CdPbSeTe [P4/nmm, No. 129], 3 GPa; MS-B86bl; volume: 27.8 A^3/atom
Hf6CoGa2 [P-62m, No. 189], 4 GPa; r2SCAN meta-GGA; volume: 18.4 A^3/atom
CoNi2Ga [P4/mmm, No. 123]; DFT (PBEsol); volume: 11.0 A^3/atom
La6WO12 [R-3, No. 148]; HSE06 hybrid DFT; volume: 15.9 A^3/atom
GeSi3C3 [R3m, No. 160], 10 GPa; r2SCAN meta-GGA; volume: 11.4 A^3/atom
La2PdAs2 [P63/mmc]; PET-OMAD-S (machine-learned potential); volume: 24.5 A^3/atom
Ag2F3 [R-3c, No. 167], initial space group R-3c; r2SCAN meta-GGA; volume: 14.4 A^3/atom
Mg3Pb4S7 [R-3m, No. 166]; r2SCAN meta-GGA; volume: 22.6 A^3/atom
BiSH [P3m1, No. 156]; BLYP+D3; volume: 21.3 A^3/atom
Mo2Cr2C3 [C2/m, No. 12], ε_[010] = -1.5%, uniaxial; r2SCAN meta-GGA; volume: 10.5 A^3/atom
Pb4Sn3Se2Te5 [R3m], -1.5% biaxial strain in the (0001) plane; r2SCAN meta-GGA; volume: 31.9 A^3/atom
PtTe [P63/mmc, No. 194]; r2SCAN meta-GGA; volume: 21.9 A^3/atom; vs measured: volume = 19.93 Å³/atom (diffraction)
CGeSi3 [Imm2, No. 44]; PET-OMat-S (machine-learned potential); volume: 16.2 A^3/atom
paramontroseite VO2; DFT (PBEsol); volume: 10.4 A^3/atom; vs measured: volume = 11.21 Å³/atom (diffraction)
ZrTiSi [Pnma]; SOGGA; volume: 17.1 A^3/atom
Cu2SnS3 [P-3m1]; DFT-LDA; volume: 15.9 A^3/atom; vs measured: Cu2SnS3 (Cc): volume = 20.06 Å³/atom (293 K, diffraction)